Computed values

With LDA, we obtain for HfTi2SSe5 in P3m1 (remark: doubtful: it includes the strain energy of another functional's geometry) an E_form of -1.30 eV/atom.

Calculations on WTi2Si2C5 in R3m with optB88-vdW yield a computed VBM–CBM gap of 0.00 eV.

Calculations on ordered Ga0.5Al0.5P in R3m with r²SCAN yield a cell volume per atom of 20.4 Å³ per atom.

With rev-vdW-DF2, we obtain for Zr3S2Se2Te2 in P3m1 a cell volume per atom of 26.1 Å³ per atom.

Calculations on In3S4 in Cmmm with HSE06 (remark: doubtful: it includes the strain energy of another functional's geometry) yield an E_form of -0.58 eV/atom.

Calculations on Mg2MoInO6 in R3 (+2% biaxial strain in the (0001) plane) with SCAN yield a net magnetization of 0.10 μ_B/atom.

With r²SCAN, we obtain for Hf2ZrSiSe8 in P-42m a cell volume per atom of 22.7 Å³ per atom.

With SOGGA, we obtain for TiV2NbO8 in C222 a cell volume per atom of 11.4 Å³ per atom.

With HSE06+D3, we obtain for C8H6N2O2S4 in P-1 (at 4 GPa) a computed VBM–CBM gap of 1.46 eV.

Calculations on PbBeSSe in Cm with PBEsol yield an electron effective mass of 0.61 m0.

Calculations on Mn2IrO4 in P2/m with PBEsol+DMFT yield a largest long-lived d-shell local moment in the paramagnetic state of 4.804 μB and a largest instantaneous d-shell magnetic moment of 4.825 μB.

Experimentally, C2H2N6O4 (P21/c) at ambient pressure has a volume of 11.47 Å³/atom (293 K, diffraction). Calculations on C2H2N6O4 in P21/c (at 2 GPa) with r²SCAN+D3(BJ) yield a cell volume per atom of 9.9 Å³ per atom.

Calculations on BaCdO2 in P4/nmm (on the lattice of BaZnO2) with HSE06+BSE yield an optical reflectivity at a wavelength of 589 nm of 14.50 % and a n at 589 nm of 2.230.

Calculations on CsNa2OCl in P4/mbm with GAM yield a cell volume per atom of 27.6 Å³ per atom.

With PBEsol, we obtain for Ni3Pt4Cu in P4/mmm (+2% uniaxial strain along [001]) a cell volume per atom of 13.0 Å³ per atom.

Calculations on La2AgAuO4 in P-1 (+2% uniaxial strain along [010], other dimensions held) with PBEsol (remark: doubtful) yield a hole effective mass mh* harmonically averaged over directions of 0.762 m0.

With r²SCAN, we obtain for ordered Ni3Si0.5Ge0.5 in I4/mmm a lattice parameter a of 4.951 Å, a cell parameter along the c axis of 6.999 Å, a D_calc of 8.766 g/cm^3 and an average nearest-neighbor distance ⟨dNN⟩ of 2.475 Å.

With vdW-DF-cx, we obtain for Ag2HgGeO4 in Ama2 (remark: doubtful: it includes the strain energy of another functional's geometry) an E_form of -0.73 eV/atom.

Calculations on Cu2ZnTiS2Se2 in Aem2 with r²SCAN yield an E_form of -0.75 eV/atom.

Calculations on MnFeRhGe in F-43m (-2.4% biaxial strain in the (111) plane) with HISS (remark: doubtful: the cells may be in different spin or electronic states, so their differences needn't come from the stated change) yield a net magnetization of 1.59 μ_B/atom.

With r²SCAN+D3(BJ), we obtain for C4H3BrN2 in P21/c (at 1 GPa) a frequency of the lowest Γ-point optical mode (negative values denote imaginary frequencies) of 27.68 1/cm.

Calculations on ordered Cd0.75Mg0.25S0.5Te0.5 in Pmm2 with r²SCAN yield a longest Mg–X distance (X = first-shell neighbor) of 2.765 Å.

With SevenNet-0 (machine-learned potential), we obtain for ordered Hf0.5Zr1.5SnAs in P3m1 a single-crystal elastic constant C44 of 53.27 GPa, a VRH Poisson's ratio of 0.369, a longitudinal sound speed in the polycrystalline material of 4.287 km s⁻¹, a S-wave velocity of the polycrystalline material of 1.954 km s⁻¹ and a Debye temperature from elastic wave velocities of 232.7 K.

With PET-OMat-S (machine-learned potential), we obtain for ordered In0.2Al0.8As0.8Sb0.2 in I-4m2 (at 4 GPa) a cell volume per atom of 24.4 Å³ per atom.

With rSCAN, we obtain for CsMg2Cd2As3 in P4mm an electron effective mass of 0.28 m0.

Calculations on delta-WN in P-6m2 (+4.5% shear strain between [0001] and [1-100]) with WC yield a density of states N(E) averaged over approximately EF ± 0.2 eV of 0.524 states/eV per atom and an avg. Fermi velocity vF of 6.759 10⁵ m/s.

With PBEsol, we obtain for trirutile CuTa2O6 (-4.5% uniaxial strain along [110]) (remark: doubtful: the cell isn't fully relaxed) a maximum spin magnetic moment on a single atom of 0.689 μB, an E_strained − E_unstrained of 19.10 meV atom⁻¹ and a uniaxial stress (tension positive) of -12.32 GPa.

With r²SCAN+D3(BJ)-ATM, we obtain for BaSbS2F in P21/c a computed VBM–CBM gap of 2.11 eV.

Calculations on AgMnTe2 in R3m with PBEsol (remark: not the ground state; doubtful) yield a cell parameter along the c axis of 21.46 Å.

With GAM, we obtain for Hg2GeTe4 in I-4 (-2% biaxial strain in the (100) plane) a cell volume per atom of 36.7 Å³ per atom.

With r²SCAN, we obtain for Na2CuSbS4 in Amm2 (-1.5% biaxial strain in the (001) plane) a lattice parameter a of 4.190 Å, a unit-cell edge length b of 7.661 Å, a cell parameter along the c axis of 12.38 Å, a D_calc of 3.003 g/cm^3, an average nearest-neighbor distance ⟨dNN⟩ of 2.425 Å and a shortest center-to-vertex distance in the Cu coordination polyhedron of 2.263 Å.

With r²SCAN, we obtain for Au5Zn4Ge in P4/mmm (at 4 GPa) a density of states N(E) averaged over approximately EF ± 0.2 eV of 0.217 states/eV per atom.